DFT results

* ScInN2 (C2/m), +1.6% uniaxial strain along [001], other dimensions held: DFT-PBE (remark: doubtful: the differences between the cells may be largely numerical noise or rounding) harmonic mean of the directional hole effective masses 0.545 m_0
* Cr2ZnO4 (Fd-3m, no. 227), ε_biax = +2.4% in the (001) plane, all other strains zero: MACE-MPA-0 (machine-learned potential) (remark: not the ground state; without LO-TO splitting) highest-frequency Γ mode without LO–TO splitting 568 cm-1; vs experiment: unstrained Cr2ZnO4 (cubic spinel, Fd-3m): highest zone-centre phonon 688 cm⁻¹ (single crystal, 300 K, Raman scattering)
* In5P4As (Cm): DFT-PBEsol me* 0.03 m_0
* ordered Mg0.5Cd0.25Zn0.25S (P3m1, no. 156): DFT-PBEsol frequency of the lowest Γ-point optical mode (negative values denote imaginary frequencies) 44.30 cm-1
* Ni2Co3Si10 (C2/m, no. 12): DFT-PBE DOS within ~0.4 eV of EF 0.222 states/eV per atom
* 2H-WSSe (P6_3mc, no. 186), +3.6% shear deformation between [0001] and [11-20]: PBE+D3(BJ) average nearest-neighbor distance 2.449 angstrom, shortest Se nearest-neighbour distance 2.528 angstrom, d_max from Se to its first coordination shell 2.533 angstrom
* ordered NbAs0.5P0.5 (Cm, no. 8), +2% [001] uniaxial strain, lateral dimensions fixed: DFT-PBEsol DOS within ~0.4 eV of EF 0.278 states/eV per atom, strain energy Es 6.011 meV atom⁻¹, uniaxial stress (tension positive) 6.055 GPa
* Al4C2Ge (R3m, no. 160): PET-MAD-S 1.6 (machine-learned potential) frequency of the lowest Γ-point optical mode (negative values denote imaginary frequencies) 67.18 cm-1
* Ru4GeP (P4mm): PET-OMat-S (machine-learned potential) C44 58.15 GPa, Poisson's ratio νH in the Hill approximation 0.330, longitudinal wave velocity of the polycrystalline aggregate 5.878 km s⁻¹, polycrystalline transverse sound velocity 2.962 km s⁻¹, elastic-constant Debye temperature TD 407.3 K
* SnSe, two-dimensional structure, at the lattice parameters of GeSe: DFT-PBEsol frequency of the lowest Γ-point optical mode (negative values denote imaginary frequencies) 31.84 cm-1
* Zr2PbBaO6 (Fm-3m, no. 225): DFT-PBEsol frequency of the lowest Γ-point optical mode (negative values denote imaginary frequencies) -147.4 cm-1, ε∞ (isotropic average) 5.955, n∞ (orientational average) 2.440, birefringence (ne − no) 0.000
* CuPt-ordered InGaAs2 (R3m), +0.8% biaxial strain in the (0001) plane: DFT-PBEsol volume 25.8 A^3/atom
* ordered HfGe0.5Si0.5O4 (Pmmm, no. 47): PET-OMAD-S (machine-learned potential) bulk modulus B0 227 GPa
* KLiAu2S2 (Amm2): r2SCAN+D3(BJ)-ATM frequency of the lowest Γ-point optical mode (negative values denote imaginary frequencies) -153.3 cm-1
* RuO2 (P42/mnm), +1% uniaxial strain along [001]: optB88-vdW volume 10.7 A^3/atom; vs experiment: unstrained RuO2 (P42/mnm): volume 10.45 Å³/atom (diffraction)
* TiBiFe2O6 (R3): DFT (r2SCAN) net spin moment 0.00 μ_B/atom